Simulation summary

Task: estimate the DFT-HSE06 result for monoclinic Ag2CdSnTe2Se2 [C2, #5].
Answer: calculated min. direct gap 0.67 eV and calculated band gap with SOC 0.52 eV

Q: What does DFT-HSE06 give for Li2TlBr5 [Cm]?
A: The calculated min. direct gap is 2.62 eV and the calculated band gap with SOC is 2.48 eV.

Q: What does DFT-HSE06 give for SrZr2O5 [Pnma]?
A: The calculated min. direct gap is 5.75 eV, the calculated band gap with SOC is 5.73 eV, the volumetric mass density is 4.88 g/cm3 and the signed distance to the hull of all other phases (positive above) is 81 meV/atom.

Task: estimate the DFT-HSE06 result for rhombohedral HgCd4Se5 [R3m, #160].
Answer: calculated min. direct gap 0.98 eV

Q: What does DFT-HSE06 give for tetragonal Gd2AsO5 [P4/n, #85]?
A: The calculated min. direct gap is 4.37 eV.

Task: estimate the DFT-HSE06 result for rhombohedral Ba2Hf7O16 [R-3, #148].
Answer: calculated min. direct gap 5.94 eV, volumetric mass density 9.15 g/cm3 and signed distance to the hull of all other phases (positive above) 38 meV/atom

Task: estimate the DFT-HSE06 result for cubic Rb3SbS3 [P213, #198].
Answer: calculated min. direct gap 3.64 eV and calculated band gap with SOC 3.52 eV

Q: What does DFT-HSE06 give for monoclinic Ca3GaN3 [P21/c, #14]?
A: The calculated min. direct gap is 3.38 eV.

Q: What does DFT-HSE06 give for orthorhombic Mg2CdZn2S5 [Cmc21, #36]?
A: The calculated min. direct gap is 3.50 eV and the calculated band gap with SOC is 3.47 eV.

Q: What does DFT-HSE06 give for andalusite-type Al2GeO5?
A: The calculated min. direct gap is 5.74 eV, the calculated band gap with SOC is 5.74 eV, the volumetric mass density is 3.80 g/cm3 and the signed distance to the hull of all other phases (positive above) is 9 meV/atom.

Task: estimate the DFT-HSE06 result for Zn3Ta2O8 [C2/c].
Answer: calculated min. direct gap 5.40 eV, calculated band gap with SOC 5.40 eV, volumetric mass density 7.09 g/cm3 and signed distance to the hull of all other phases (positive above) -14 meV/atom
When it is measured, the band gap is 4.5 eV (powder, UV-Vis diffuse reflectance).

Q: What does DFT-HSE06 give for tetragonal AgGa3As2Te2 [P-4m2, #115]?
A: The calculated min. direct gap is 0.76 eV.

Task: estimate the DFT-r2SCAN result for orthorhombic ZnIn2GeN4 [Pmn21, #31].
Answer: calculated min. direct gap 0.91 eV

Task: estimate the DFT-HSE06 result for trigonal Zn3GaO3N [P3m1, #156].
Answer: calculated min. direct gap 2.37 eV and calculated band gap with SOC 2.36 eV

Task: estimate the DFT-HSE06 result for Ca2HgZnS4 [I-42m].
Answer: calculated min. direct gap 2.66 eV and calculated band gap with SOC 2.51 eV

Task: estimate the DFT-HSE06 result for orthorhombic TaSb3O7 [C2221, #20].
Answer: calculated min. direct gap 2.14 eV, calculated band gap with SOC 1.99 eV, volumetric mass density 6.61 g/cm3 and signed distance to the hull of all other phases (positive above) 165 meV/atom

Q: What does DFT-HSE06 give for beta-gallium selenide?
A: The calculated min. direct gap is 1.66 eV and the calculated band gap with SOC is 1.64 eV.
In experiments on it, the smallest direct gap is 1.97 eV (powder, diffuse reflectance) and the band gap is 2.0 eV.

Q: What does DFT-HSE06 give for tetragonal Ba3Sc2O6 [I4/mmm, #139]?
A: The calculated min. direct gap is 3.42 eV and the calculated band gap with SOC is 3.42 eV.

Q: What does DFT-HSE06 give for orthorhombic RbAgZrS3 [Cmcm, #63]?
A: The calculated min. direct gap is 1.66 eV and the calculated band gap with SOC is 1.65 eV.

Q: What does DFT-HSE06 give for orthorhombic SrMgSi [Pnma, #62]?
A: The calculated min. direct gap is 0.40 eV and the calculated band gap with SOC is 0.35 eV.

Task: estimate the DFT-HSE06 result for scheelite-type zirconium silicate.
Answer: calculated min. direct gap 6.14 eV, calculated band gap with SOC 6.03 eV, volumetric mass density 5.19 g/cm3 and signed distance to the hull of all other phases (positive above) 78 meV/atom
Experimentally, it has a density of 5.19 g/cm³ (scheelite type). Experimentally, ZrSiO4 (phase not stated) has a band gap of 6.5 eV.

Task: estimate the DFT-HSE06 result for Zn2SiSe4 [I-42m].
Answer: calculated min. direct gap 3.21 eV, volumetric mass density 4.63 g/cm3 and signed distance to the hull of all other phases (positive above) 22 meV/atom

Q: What does DFT-HSE06 give for CuZn3InS5 [C2221]?
A: The calculated min. direct gap is 2.02 eV.

Task: estimate the r2SCAN+rVV10 result for cubic MgS (magnesium sulfide) [F-43m, #216].
Answer: calculated min. direct gap 4.11 eV

Task: estimate the DFT-HSE06 result for orthorhombic Lu3SbO7 [Cmcm, #63].
Answer: calculated min. direct gap 4.96 eV

Task: estimate the DFT-HSE06 result for tetragonal CuAlTe2 (copper aluminum ditelluride) [I-42d, #122].
Answer: calculated min. direct gap 2.26 eV and calculated band gap with SOC 2.04 eV
As measured, it has a band gap of 2.06 eV.

Task: estimate the DFT-HSE06 result for tetragonal CaLaFeO4 [I4mm, #107].
Answer: calculated min. direct gap 3.74 eV, volumetric mass density 5.47 g/cm3 and signed distance to the hull of all other phases (positive above) 54 meV/atom

Q: What does DFT-HSE06 give for HfGe2O6 [C2/c]?
A: The calculated min. direct gap is 6.00 eV.

Q: What does DFT-HSE06 give for trigonal MgZnTeSe [P3m1, #156]?
A: The calculated min. direct gap is 2.60 eV and the calculated band gap with SOC is 2.30 eV.

Q: What does DFT-HSE06 give for cubic La3BiO6 [I213, #199]?
A: The calculated min. direct gap is 3.88 eV and the calculated band gap with SOC is 3.55 eV.

Q: What does DFT-r2SCAN give for tetragonal MgCdGe2As4 [I-4, #82]?
A: The calculated min. direct gap is 0.73 eV.

Task: estimate the DFT-HSE06 result for TlAlSiO4 [P21/c].
Answer: calculated min. direct gap 4.87 eV